Calculated properties

Q: What does PBE give for BiO3Sc in I4/mcm, No. 140?
A: The near-Fermi-level density of states (DOS, window half-width ≈ 0.2 eV) is 0.583 states/eV per atom.

Q: What does WC give for C6NbSi5 in P3m1, No. 156?
A: The V/N is 11.1 Å³/atom.

As measured, NiSe (P63/mmc) has a volume of 15.55 Å³/atom (diffraction).
Q: What does WC give for hexagonal NiSe in P6_3/mmc, No. 194?
A: The V/N is 15.2 Å³/atom.

Task: estimate the PET-OMAD-S (machine-learned potential) result for W2TiRuO8 in Pm (+1% biaxial strain in the (001) plane).
Answer: V/N 10.9 Å³/atom

Task: estimate the PBE result for HfZrO4 in C2/m (-1% biaxial strain in the (010) plane).
Answer: computed VBM–CBM gap 3.41 eV

Task: estimate the HSE06 result for a nanosheet of Br3Ti (-1.5% biaxial strain in its plane).
Answer: largest local spin magnetic moment μ_spin 0.920 Bohr magnetons

Q: What does LDA give for Ag2Li in P2/m, No. 10 (+0.5% uniaxial strain along [010])?
A: The lowest zone-center optical phonon frequency (negative if imaginary) is 50.65 1/cm.

Task: estimate the GFN1-xTB (tight binding) result for SiSn11 in Cm, No. 8.
Answer: compression modulus 56 GPa

Task: estimate the PBE result for ZrAlB4 in Pmmm (+1% biaxial strain in the (001) plane).
Answer: maximum first-shell Zr–neighbour separation r_max 2.510 Å and lattice strain perpendicular to the (001) planes -0.414 %

Q: What does HSE06 give for HfVO4 in P-4m2 (at 20 GPa)?
A: The largest local spin magnetic moment μ_spin is 1.019 Bohr magnetons.

Q: What does LDA give for MgCdGe2O4 in P4mm?
A: The density is 5.911 g/cm³, the mean NN distance is 2.070 Å, the lattice parameter a is 3.030 Å, the c lattice constant is 10.59 Å and the average Ge-site bond length (6 nearest neighbors) is 2.394 Å.

Q: What does MACE-MPA-0 (machine-learned potential) give for O2SeSrZr in P4/mmm, No. 123?
A: The compression modulus is 99 GPa.

Task: estimate the PBEsol result for cubic perovskite RbBiO3 in Pm-3m (on the lattice of CsBiO3).
Answer: mean NN distance 2.351 Å and average Rb-site bond length (12 nearest neighbors) 3.070 Å

Q: What does GFN1-xTB (tight binding) give for HfO8Ti3 in Cm, No. 8 (at 5 GPa)?
A: The computed smallest valence-to-conduction band gap at the same k-point is 1.957 eV.

Q: What does PBE give for B2C2Cd3Pb3 in P-6m2, No. 187 (at 16 GPa)?
A: The volume change is -15.23 %.

Q: What does PET-OMat-S (machine-learned potential) give for Sb2Se3V3 in P-62m, No. 189 (-1.2% uniaxial strain along [0001])?
A: The ΔE vs. the undeformed cell is 0.383 meV atom⁻¹ and the σ (uniaxial, tension positive) is -0.505 GPa.